Calculated properties

Crystal	Symmetry	measured	Functional	Volume per atom [Å³ per atom]
Ag<sub>5</sub>Cd intermetallic	C2/m	-	DFT (PBEsol)	17.1
hafnium zirconium nitride (Hf<sub>2</sub>ZrN)	Cmmm	-	r2SCAN+SOC	17.6
TiW<sub>3</sub> intermetallic	Immm	-	EAM (force field)	16.3
BaCdOPo	P6<sub>3</sub>mc	-	r2SCAN meta-GGA	29.7
MgAg2SiS4	Fmm2	-	DFT-LDA	20.5
potassium lead tin arsenide (K<sub>2</sub>PbSnAs<sub>2</sub>)	P3m1	-	PET-MAD-S 1.6+D3(BJ) (machine-learned potential)	31.2
yttrium scandium gallium oxide (YScGa<sub>2</sub>O<sub>6</sub>)	P-3	-	DFT (PBEsol)	11.5
SrCa<sub>2</sub>Au<sub>3</sub> intermetallic	P4/mmm	-	r2SCAN+SOC	24.5
Cd<sub>3</sub>STe<sub>2</sub>	P3m1	-	r2SCAN+D3(BJ)-ATM	31.3
Ta2MoGa	P4/mmm	-	r2SCAN+SOC	16.5
Cd<sub>2</sub>HgSe<sub>2</sub>Te	Cm	-	r2SCAN meta-GGA	31.1
yttrium gallium tin germanide (Y<sub>4</sub>Ga<sub>2</sub>Sn<sub>3</sub>Ge)	Cm	-	r2SCAN meta-GGA	24.6
lutetium copper oxide (LuCuO<sub>3</sub>)	R-3c	-	SevenNet-0 (machine-learned potential)	10.6
Be<sub>2</sub>Zn<sub>3</sub>SSe<sub>4</sub>	Imm2	-	DFT (PBEsol)	19.5
ZrNbFe2Co2	Imm2	-	PET-OMat-S (machine-learned potential)	13.5
Sc2O	I41/amd	-	r2SCAN+D3(BJ)-ATM	15.3
Y<sub>6</sub>Bi<sub>2</sub>SbO<sub>6</sub>	Fmmm	-	r2SCAN meta-GGA	20.0
Sb<sub>2</sub>Te<sub>3</sub>	C2/m	Sb2Te3 (R-3m): volume = 31.97 Å³/atom (302 K, diffraction)	rev-vdW-DF2	32.7
Cd5SSe4	I-4	-	HSE06 hybrid DFT	28.2
cubic SnTe	-	volume = 31.55 Å³/atom (diffraction)	rVV10	33.8
Cu<sub>2</sub>ZnSiSSe<sub>3</sub>	Cm	-	r2SCAN+rVV10	20.0
Pd<sub>2</sub>Pt<sub>6</sub>In intermetallic	Imm2	-	SevenNet-0 (machine-learned potential)	16.1
Hg2Mg3STe4	Cm	-	MACE-MPA-0 (machine-learned potential)	33.7
Y3ZnGa2	P4/mmm	-	SevenNet-l3i5 (machine-learned potential)	23.0